Simulation summary

| formula | space group | case | functional | remark | result | experiment |
|---|---|---|---|---|---|---|
| NaCl-type SrSe | - | pressure: 2 GPa | r2SCAN | - | cell length a 6.193 angstrom; ρ_calc 4.659 g/cm³; ⟨d_NN⟩ 3.096 angstrom; shortest bond length from Sr to its first coordination sphere 3.096 angstrom; distance from Sr to its farthest first-shell neighbor 3.096 angstrom; volume strain ε_V -3.995 % | SrSe (Fm-3m) at ambient pressure: density 4.54 g/cm³; SrSe (rock salt, Fm-3m) at ambient pressure: a = 6.246 Å |
| SnGe₃ | #156 | (0001) plane strained biaxially by +1.6% | PBEsol | - | cell length a 4.221 angstrom; c 6.836 angstrom; ρ_calc 5.300 g/cm³; ⟨d_NN⟩ 2.531 angstrom; shortest bond length from Sn to its first coordination sphere 2.612 angstrom; distance from Sn to its farthest first-shell neighbor 2.658 angstrom | - |
| Y₂LuO₄Cl | #123 | pressure: 3 GPa | PBE | - | cell length a 3.833 angstrom; c 8.670 angstrom; ρ_calc 5.896 g/cm³; ⟨d_NN⟩ 2.319 angstrom; shortest bond length from O to its first coordination sphere 2.136 angstrom; distance from O to its farthest first-shell neighbor 2.334 angstrom | - |
| Al₂CuNiPr₂ | #6 | - | PBE | - | cell length a 7.162 angstrom; lattice parameter b 4.143 angstrom; c 12.42 angstrom; ∠(a, c) of the conventional cell 90.00 ° | - |
| W₂NbCN₂ | #187 | [0001] axis strained uniaxially by -2.4% | LDA | - | cell length a 2.905 angstrom; c 8.267 angstrom; ρ_calc 13.76 g/cm³; ⟨d_NN⟩ 2.165 angstrom; shortest bond length from Nb to its first coordination sphere 2.190 angstrom; distance from Nb to its farthest first-shell neighbor 2.190 angstrom | - |
| MgZn2SeTe2 | Imm2 | -2.4% biaxial strain in the (001) plane | PBEsol | - | cell length a 4.151 angstrom; lattice parameter b 4.184 angstrom; c 18.64 angstrom; ρ_calc 5.019 g/cm³; ⟨d_NN⟩ 2.557 angstrom; shortest bond length from Te to its first coordination sphere 2.601 angstrom | - |
| CdHgPBr | Pmm2 | at 6 GPa | PBEsol | - | cell length a 4.392 angstrom; lattice parameter b 4.448 angstrom; c 5.210 angstrom; ρ_calc 6.914 g/cm³; ⟨d_NN⟩ 2.470 angstrom; shortest bond length from Cd to its first coordination sphere 2.427 angstrom | - |
| Ca2MnMoSb4 | P-4m2 | at 6 GPa | PBE | doubtful | cell length a 4.183 angstrom; c 10.37 angstrom; ρ_calc 6.571 g/cm³; ⟨d_NN⟩ 2.876 angstrom; average of the 8 shortest interatomic distances from the Mn site 2.832 angstrom | - |
| Os₂P₂NCl | #7 | [010] axis strained uniaxially by -2.25% | LDA | - | cell length a 5.599 angstrom; lattice parameter b 5.472 angstrom; c 5.620 angstrom; ρ_calc 10.11 g/cm³; ⟨d_NN⟩ 2.083 angstrom; shortest bond length from Cl to its first coordination sphere 2.250 angstrom | - |
| LaTeCl | #129 | [110] axis strained uniaxially by -1.2% | r2SCAN | - | cell length a 4.534 angstrom; c 8.343 angstrom; ρ_calc 5.848 g/cm³; ⟨d_NN⟩ 3.124 angstrom; shortest bond length from Cl to its first coordination sphere 3.029 angstrom; distance from Cl to its farthest first-shell neighbor 3.228 angstrom | unstrained LaTeCl (P4/nmm): a = 4.517, c = 8.274 Å (X-ray diffraction) |
| sinoite (Si₂N₂O) | - | pressure: 15 GPa | PBE | - | cell length a 8.635 angstrom; lattice parameter b 5.218 angstrom; c 4.717 angstrom; ρ_calc 3.131 g/cm³; ⟨d_NN⟩ 1.658 angstrom; shortest bond length from N to its first coordination sphere 1.705 angstrom | Si2N2O (Cmc21): a = 8.871, b = 5.491, c = 4.85 Å (diffraction, on the paper's own axes); Si2N2O (Cmc21) at ambient pressure: density 2.8 g/cm³ (theoretical (fully dense) density) |
| CuNiTi | #107 | [110] axis strained uniaxially by +2% | LDA | - | cell length a 3.091 angstrom; c 7.669 angstrom; ρ_calc 7.710 g/cm³; ⟨d_NN⟩ 2.486 angstrom; shortest bond length from Cu to its first coordination sphere 2.497 angstrom; distance from Cu to its farthest first-shell neighbor 2.582 angstrom | - |